{"formula": "orthorhombic Mg2Cd2S3Se", "sg": "Pmm2, orthorhombic", "xc": "B3LYP", "computed lowest direct bandgap [eV]": 3.198}
{"formula": "PrMnB3C", "sg": "Pbam", "xc": "DFT (PBE)", "E_form [eV atom⁻¹]": -0.3}
{"formula": "Pb3Si5", "sg": "C222", "xc": "DFT (r2SCAN)", "E_form [eV atom⁻¹]": 0.4}
{"formula": "Ti2PtNiSi4", "sg": "Pm", "case": "+1.6% biaxial strain in the (001) plane", "xc": "PW91", "electronic DOS in a window of about ±0.2 eV centered on the Fermi energy [states/eV per atom]": 0.382}
{"formula": "CuPt-ordered GaAs0.5Sb0.5", "xc": "DFT (PBE)", "atomic volume [Å^3/atom]": 27}
{"formula": "monoclinic Ni2PdPtFe2", "sg": "P2/m, monoclinic", "xc": "EAM (force field)", "atomic volume [Å^3/atom]": 12}
{"formula": "tetragonal GeSi5", "sg": "I-4m2, tetragonal", "xc": "DFT-LDA", "atomic volume [Å^3/atom]": 20}
{"formula": "GaP", "xc": "PBE+D3(BJ)", "atomic volume [Å^3/atom]": 21, "observed": "volume = 20.24 Å³/atom (diffraction)"}